Computed values

Crystal  Symmetry  System  Functional  Remark  Result  experiment
orthorhombic LuSe$_5$ (lutetium selenide)  Cmcm  (010) biaxial strain, ε = -1.5%  TM  -  DOS near E$_F$ (about ±0.4 eV) 0.422 states/eV per atom  -
rhombohedral Cs$_4$CdSc$_2$Cl$_{12}$ (cesium cadmium scandium chloride)  R-3m  +3.38% [11-20]/[1-100] shear strain  PET-MAD-S 1.6 (machine-learned potential)  -  strain energy 1.432 meV per atom; shear stress 0.445 GPa  -
K5AuP2  R-3m  -  DFT-r2SCAN  -  formation enthalpy -0.5 eV atom⁻¹  -
rhombohedral Ca$_2$Zn$_3$S$_3$Te$_2$  R3m  -  MACE-MPA-0 (machine-learned potential)  -  atomic volume 29 Å³/atom  -
RbCrS2O8  P-3  -  DFT-PBEsol  -  magnetic moment per atom 0.2 μ_B/atom  saturation moment per atom 0.25 μB (powder, 1.8 K, magnetisation against field)
AgCu2Al4  Cmmm  -  MS0  -  DOS near E$_F$ (about ±0.2 eV) 0.254 states/eV per atom  -
tetragonal ordered Mg$_{0.5}$Cd$_{0.5}$Se  P4/mmm  -  DFT-PBEsol  -  DOS near E$_F$ (about ±0.2 eV) 0.150 states/eV per atom; G$_{VRH}$ 36.48 GPa; VRH-averaged elastic modulus E 93.10 GPa; elastic tensor component C$_{11}$ 116.7 GPa; elastic tensor component C$_{12}$ 49.14 GPa; elastic tensor component C$_{13}$ 41.54 GPa  -
rhombohedral Mg$_3$Sc$_2$O$_6$ (magnesium scandium oxide)  R3m  cell parameters taken from Mg$_3$Ga$_2$O$_6$  LAK  -  theoretical min. direct gap 3.607 eV  -
tetragonal intermetallic Ca$_3$Ag$_2$Ga  P4/mmm  (100) biaxial strain, ε = -2%  DFT-HSE06  -  DOS near E$_F$ (about ±0.2 eV) 0.585 states/eV per atom; average in-plane normal stress (+ tensile, − compressive) -1.230 GPa  -
N  P63/mmc  +2% biaxial strain in the (0001) plane, other dimensions held  TASK  doubtful  reciprocal of the direction-averaged inverse hole effective mass 3.262 m_e  -
orthorhombic BaScAgTe$_3$ (barium scandium silver telluride)  Cmcm  -  rVV10  doubtful: the gap is so narrow that the bands may be inverted  reciprocal of the direction-averaged inverse hole effective mass 0.244 m_e  -
ScCu7O12  Im-3  +3% biaxial strain in the (110) plane  DFT-r2SCAN  -  DOS near E$_F$ (about ±0.4 eV) 0.394 states/eV per atom; average in-plane normal stress (+ tensile, − compressive) 8.521 GPa  -
hexagonal intermetallic TiMoCo$_6$  P-6m2  (0001) biaxial strain, ε = -2%  DFT-PBEsol  -  atomic volume 11 Å³/atom  -
monoclinic Hf$_3$Ni$_2$Si$_3$Ge  Cm  -  DFT (LDA)  doubtful: it includes the strain energy of another functional's geometry  formation enthalpy -0.8 eV atom⁻¹  -
monoclinic ordered AlGaS$_{0.5}$Te$_{2.5}$  Cm  -  DFT-r2SCAN  -  theoretical min. direct gap 0.588 eV  -
tetragonal intermetallic WAu$_7$  I4/mmm  -  EAM (force field)  doubtful: it relaxed to a cell whose proportions differ from the given one's by over 8%  atomic volume 17 Å³/atom  -